Crystal; Space group; System; observed; Functional; Remark; Highest-frequency Γ mode without LO–TO splitting [cm-1]
ZrAsBr; -; sheet, +2% biaxial strain in its plane; -; PBEsol; without LO-TO splitting; 256
orthorhombic SnSiO4; Cmmm; -; -; PBEsol+U; without LO-TO splitting; 827
B2 ruthenium aluminide; -; (111) in-plane biaxial strain of +1.5%; -; PET-MAD-S 1.6 (machine-learned potential); without LO-TO splitting; 330
CdI2-type platinum diselenide; -; uniaxial [1-100] strain of -3%, laterally clamped; -; PBE+D3(BJ); without LO-TO splitting; 226
L12 Pt3Sn; Pm-3m; -; -; PBEsol; without LO-TO splitting; 176
rutile titania; -; +1.5% equibiaxial strain in (001), other strain components zero; unstrained TiO2 (rutile, P42/mnm): highest zone-centre phonon 826 cm⁻¹ (B2g, highest Raman-active mode); PBEsol; without LO-TO splitting; 761
pyrargyrite (silver thioantimonite); -; at a pressure of 2 GPa; Ag3SbS3 (R3c) at ambient pressure: highest zone-centre phonon 322 cm⁻¹ (powder, 77 K, infrared absorption); r²SCAN; without LO-TO splitting; 335
orthorhombic scandium lead niobium oxide ScPb2NbO6; Amm2; -; -; MACE-MPA-0 (machine-learned potential); without LO-TO splitting; 696
Y3Al2InN6; P31m; -; -; PET-OMat-S (machine-learned potential); without LO-TO splitting; 667
BiGaSe2Te; R3m; -; -; PET-MAD-S 1.6+D3(BJ) (machine-learned potential); without LO-TO splitting; 189
MgZn3S4; P3m1; -1.5% biaxial strain in the (0001) plane; -; r2SCAN+D3(BJ); without LO-TO splitting; 413
hexagonal indium scandium oxide InScO3; P63/mmc; -; -; LDA; without LO-TO splitting; 654